Ga$_{5}$InAs$_{6}$ (space group P3m1, No. 156) by r2SCAN+D3(BJ)+SOC => theoretical smallest valence-to-conduction band gap at the same k-point 0.451 eV
chalcopyrite silver aluminium selenide by DFT-LDA => theoretical smallest valence-to-conduction band gap at the same k-point 0.981 eV; vs expt.: band gap 2.55 eV
ordered In$_{0.25}$Al$_{0.75}$As$_{0.25}$P$_{0.75}$ (space group Amm2, No. 38) by HISS+SOC => theoretical smallest valence-to-conduction band gap at the same k-point 2.024 eV
LiK2BiBr6 (space group R3) by HISS => theoretical smallest valence-to-conduction band gap at the same k-point 4.583 eV, reciprocal of the direction-averaged inverse hole effective mass 1.647 m0, shear modulus (VRH average) 4.04 GPa, aggregate Young's modulus Y (VRH) 11.09 GPa, c$_{11}$ 27.76 GPa, c$_{12}$ 16.50 GPa
ScPO4 (space group Cmmm), on the lattice of ScSbO4 by HSE => theoretical smallest valence-to-conduction band gap at the same k-point 1.786 eV
RhAgCaH$_{6}$ (space group F$\bar{4}$3m, No. 216), +1.5% [001] uniaxial strain by GLLB-SC => theoretical smallest valence-to-conduction band gap at the same k-point 5.022 eV
BiCa$_{2}$Br (space group R$\bar{3}$m, No. 166), +2% [0001] uniaxial strain by r²SCAN => theoretical smallest valence-to-conduction band gap at the same k-point 1.002 eV
Ga$_{4}$Ca$_{2}$SO$_{7}$ (space group R3m, No. 160) by r2SCAN+D3(BJ)-ATM => theoretical smallest valence-to-conduction band gap at the same k-point 2.711 eV
ordered Hg$_{0.4}$Cd$_{0.6}$S (space group R3m, No. 160), in the Hg$_{2}$Zn$_{3}$S$_{5}$ lattice by GW (G0W0 from r2SCAN) => theoretical smallest valence-to-conduction band gap at the same k-point 1.398 eV
rhombohedral LaAlO3 (space group R-3c), -1.5% biaxial strain in the (0001) plane by GGA-PBEsol => theoretical smallest valence-to-conduction band gap at the same k-point 3.829 eV; vs expt.: unstrained LaAlO3 (perovskite, R-3c): band gap 5.6 eV
Cu2GaAlO4 (space group P-3m1), at 8 GPa by HSEsol => theoretical smallest valence-to-conduction band gap at the same k-point 3.775 eV
ordered Mg$_{0.75}$Zn$_{0.25}$O (space group Cmmm, No. 65) by TPSS => theoretical smallest valence-to-conduction band gap at the same k-point 3.559 eV
RbBaAs (space group P63/mmc) by optPBE-vdW => theoretical smallest valence-to-conduction band gap at the same k-point 0.672 eV
SnInAgSe$_{4}$ (space group I$\bar{4}$, No. 82) by HSE => theoretical smallest valence-to-conduction band gap at the same k-point 1.634 eV
zinc blende Si$_{0.5}$Ge$_{0.5}$, at a pressure of 4.5 GPa by AK13 => theoretical smallest valence-to-conduction band gap at the same k-point 2.717 eV
KGaO2 (space group Pna21) by HISS => theoretical smallest valence-to-conduction band gap at the same k-point 5.941 eV, shear modulus (VRH average) 32.55 GPa, aggregate Young's modulus Y (VRH) 84.80 GPa, ν$_{H}$ 0.303, polycrystalline longitudinal sound velocity 5.480 km/s, v$_{t}$ (polycrystal) 2.916 km/s